Simulation summary

compound  space group  system  functional  mean atomic volume [Å³ per atom]  experiment
Cr₂FeNRu  #123  pressure: 1.5 GPa  SevenNet-l3i5 (machine-learned potential)  10.8  -
AlGaInN₃  #44  biaxial ε_∥ = +2.4%, (001) plane  PBE  13.0  -
NdFe4Ni4Al4  I4/mmm  -  PBE  13.7  -
Cd2SSe  R-3m  at 0.5 GPa  PBEsol  20.7  -
boron orthophosphate  #152  pressure: 15 GPa  PET-OMat-S+D3(BJ) (machine-learned potential)  8.5  BPO4 (P3121) at ambient pressure: volume = 9.48 Å³/atom (diffraction)
AsGaInN  #160  pressure: 2 GPa  r2SCAN+rVV10  17.4  -
CdPb₂SeTe₂  #156  -  PET-MAD-S 1.6 (machine-learned potential)  40.2  -
tetrataenite (FeNi)  -  pressure: 6 GPa  PET-OMat-S (machine-learned potential)  10.2  FeNi (P4/mmm) at ambient pressure: volume = 11.49 Å³/atom (diffraction)
HfN₅Nb₂Ti₂  #166  -1.2% uniaxial strain parallel to [112̄0]  PBEsol  10.1  -
CaLiPb₂  #216  -  RPBE  30.4  -
TaNbAl6  C2/m  at 8 GPa  LDA  14.4  -
AsGa₄P₂Sb  #160  -  MACE-MPA-0+D3(BJ) (machine-learned potential)  22.8  -
BaZr₃  #225  -  PBEsol  25.1  -
ordered CsI₀.₅Br₀.₅  #123  -  SevenNet-0 (machine-learned potential)  47.4  -
delafossite CuO₂Y  #166  -  WC  15.1  -
HfO₆Ti₂  #164  -  PBEsol  9.6  -
ordered AlW₀.₅Mo₀.₅  #12  biaxial ε_∥ = -2%, (001) plane  PBEsol  14.6  -
CsCl-type CuZr  -  biaxial ε_∥ = +1.5%, (111) plane  PBEsol  17.1  -
Ga3AlO6  Cm  +0.8% uniaxial strain along [010]  PBE  10.6  -
3C-SiC  F-43m  +3% biaxial strain in the (111) plane  PBE  11.1  unstrained SiC (F-43m): volume = 10.35 Å³/atom (diffraction)
tetragonal SrZrO3  I4/mcm  -  CHGNet 0.3.0+D3(BJ) (machine-learned potential)  14.1  SrZrO3 (Pnma): volume = 13.79 Å³/atom (diffraction)
AlB7P8  P-6m2  at 6 GPa  r2SCAN+D3(BJ)  14.7  -
Ge₂LuO₆Ta  #225  -  MACE-MPA-0 (machine-learned potential)  14.0  -
monoclinic tantalum(IV) telluride  #12  biaxial ε_∥ = -0.5%, (001) plane  rev-vdW-DF2  26.2  unstrained TaTe2 (C2/m): volume = 26.32 Å³/atom (diffraction)